Computed values

At the r2SCAN level, LiCs₂SbI₆ (Fm-3m, cubic) shows a cell volume per atom of 43.3 Å^3/atom.
According to PBEsol, Ta3SiGe4 (P-43m) has a cell volume per atom of 23.9 Å^3/atom.
At the LDA level, HfSiC₂ (P6₃mc, hexagonal) shows a cell volume per atom of 12.7 Å^3/atom.
At the PBEsol level, ordered CdS₀.₄Se₀.₄Te₀.₂ (R3m, rhombohedral) shows a cell volume per atom of 27.9 Å^3/atom.
At the WC level, InGa₅N₆ (P2/m, monoclinic) shows a cell volume per atom of 10.1 Å^3/atom.
At the PET-OMAD-S (machine-learned potential) level, W5GeSi9 (Imm2) (-3.6% uniaxial strain along [010]) shows a cell volume per atom of 13.3 Å^3/atom.
According to rev-vdW-DF2, MoPtS₄ (P2/m, monoclinic) has a cell volume per atom of 18.6 Å^3/atom.
When ZrSi (Pnma) is measured, the volume is 17.41 Å³/atom (diffraction). At the PET-MAD-S 1.6 (machine-learned potential) level, α-zirconium monosilicide shows a cell volume per atom of 17.7 Å^3/atom.
At the PET-MAD-S 1.6 (machine-learned potential) level, MoHf₃N₄ (Cmmm, orthorhombic) shows a cell volume per atom of 11.2 Å^3/atom.
According to PET-OMAD-S (machine-learned potential), ZnHgSiS₄ (I-4, tetragonal) has a cell volume per atom of 22.0 Å^3/atom.
According to PET-OMAD-S (machine-learned potential), W₂RbO₆ (Fd-3m, cubic) has a cell volume per atom of 15.3 Å^3/atom.
As measured, unstrained Cu3Au (Pm-3m) has a volume of 13.08 Å³/atom (diffraction). According to PBE, auricupride (Cu₃Au) (+0.8% biaxial strain in the (001) plane) has a cell volume per atom of 13.6 Å^3/atom.